DFT results

CuSbTe2 [C2/m] was studied in perturbation theory (r2SCAN), where its optical dielectric constant (AMSET input) equals 28.6. CaZr2O5 [P21/c] was studied in HSE06, where its atomic volume equals 11.2 A^3/atom. Pd4CuH2 [Immm] was studied in r2SCAN, where its total magnetic moment per atom equals 0.00 μB/atom. TlBi3Te2I6 [C2] was studied in optB86b-vdW, where its D_calc equals 6.16 g cm⁻³ and its energy above the lowest-energy combination of other phases equals 36 meV per atom. Within PBEsol, KCu4Te2S [P4/mmm] is found to have a bulk modulus B0 of 42 GPa. Pd3Ga2O9 [C2/m] was studied in r2SCAN, where its atomic volume equals 13.6 A^3/atom. KY2AgO4(0001) [P-3m1] was studied in r2SCAN, where its surface energy per unit area equals 0.73 J m-2. Within r2SCAN, the (001) surface of Ca3H3Cl [P4/nmm] is found to have a surface energy per unit area of 0.14 J m-2. Y2Bi2O7 [P21] was studied in r2SCAN's bands fitted to HSE06's (with spin-orbit coupling), where its band gap used in the calculation (HSE06 with spin-orbit coupling) equals 2.39 eV. Within r2SCAN, TaIr [Cmcm] is found to have a D_calc of 18.88 g cm⁻³, an energy above the lowest-energy combination of other phases of -2 meV per atom, a crystal binding energy relative to isolated atoms of 8.19 eV per atom and a density of states at the Fermi energy of 0.52 per eV per atom. Within r2SCAN, PaCuGe [P63/mmc] is found to have an atomic volume of 18.9 A^3/atom. Mg4SbBr5 [I41/amd] was studied in HSE06, where its calculated Eg equals 2.38 eV. Ga4Bi3As [I-42m] was studied in r2SCAN, where its total magnetic moment per atom equals 0.00 μB/atom. BeGaAsTe [Pmn21] was studied in r2SCAN+rVV10, where its modulus of elasticity in shear equals 45 GPa and its Young modulus equals 110 GPa. Th4OsCSb2(0001) [P-3m1] was studied in r2SCAN, where its surface energy per unit area equals 1.10 J m-2. NbAsO4 [Pna21] was studied in r2SCAN, where its bulk modulus B0 equals 66 GPa. Within ensemble Monte Carlo (on r2SCAN's valleys corrected by HSE06), Li2MgSe2 [P42/nmc] (bands: hse06, direction: fastest, kelvin: 300, field: 100, length: 50) is found to have a MC-simulated electron mobility μn along the applied field of 180 cm² V⁻¹ s⁻¹. Ba3ScTe5 [P63/mcm] was studied in r2SCAN, where its ωp,mid/ωp,max (principal values) equals 0.04, its solar absorptance of a flat surface equals 67 %, its T_vis (daylight, 10 nm thick film) equals 63 %, its quasi-static Q_LSPR (−ε1/ε2) at 633 nm equals 0.00, its reflectance at 633 nm equals 23 % and its reflectance contrast between polarisations at 633 nm equals 17 points. Within r2SCAN+rVV10, Ba9AgCd4Sb9 [Pmc21] is found to have a bulk modulus B0 of 36 GPa. Within r2SCAN, K2H [P-3m1] is found to have an atomic volume of 37.3 A^3/atom. SnSeS [P-3m1] (temperature: 300) was studied in Boltzmann equation in r2SCAN+rVV10, where its average lattice thermal conductivity at 300 K from the Boltzmann transport equation with r2SCAN equals 8.19 W/m-K, its minimum over directions of the lattice thermal conductivity κl at 300 K from r2SCAN Boltzmann transport equals 0.89 W/m-K, its κL,max/κL,min (r2SCAN+vdW, 300 K) equals 13.3, its r2SCAN+vdW average phonon linewidth-to-frequency ratio at 300 K equals 1.9 % and its fraction of the phonon thermal conductivity carried by interband tunneling at 300 K (r2SCAN BTE) equals 1.25 %. Within r2SCAN, YSn [Cmcm] is found to have a square root of the Fermi-surface average of v_F² of 5.11 10⁵ m/s, an intraband plasma frequency for a-axis polarisation of 2.20 eV, an unscreened plasma frequency along b of 2.86 eV and a c-axis plasma frequency of 5.20 eV. Within rev-vdW-DF2, β-SnS [Cmcm] is found to have an atomic volume of 24.2 A^3/atom. Experiment gives SnS (Pnma) a volume of 24.31 Å³/atom (diffraction). Sb4TeSe5 [P21/m] was studied in r2SCAN+rVV10, where its atomic volume equals 28.6 A^3/atom. CaGe2(BO3)2 [R-3] was studied in HSE06, where its high-frequency dielectric constant equals 3.05, its lowest zone-centre optical mode frequency equals 77 cm^-1 and its top of the phonon spectrum at Γ with the LO–TO correction applied equals 1381 cm^-1. Li3(O2)F [R-3m] was studied in rev-vdW-DF2, where its atomic volume equals 8.3 A^3/atom. MgGaTiN3 [Cc] was studied in r2SCAN (remark: without LO-TO splitting), where its highest phonon wavenumber at q = 0 (without LO–TO splitting) equals 765 cm^-1. GaAl3As4 [P-43m] was studied in strained cells' stresses (r2SCAN), where its P-wave modulus M as provided to AMSET equals 136 GPa. Hf2ZrMoO [P4/mmm] was studied in r2SCAN, where its atomic volume equals 16.7 A^3/atom. Within r2SCAN+rVV10, KInBi [P4/nmm] is found to have a D_calc of 5.38 g cm⁻³, an energy above the lowest-energy combination of other phases of 57 meV per atom, a crystal binding energy relative to isolated atoms of 2.40 eV per atom and a density of states at the Fermi energy of 0.28 per eV per atom. Within HSE06+D3, LaAg2GaS4 [I-42m] is found to have a calculated min. direct gap of 1.43 eV, a calculated E_gap with SO coupling of 1.11 eV, a D_calc of 5.59 g cm⁻³ and an energy above the lowest-energy combination of other phases of 58 meV per atom. Within r2SCAN, Ba7PbMn6O20 [Cm] is found to have a total magnetic moment per atom of 0.00 μB/atom.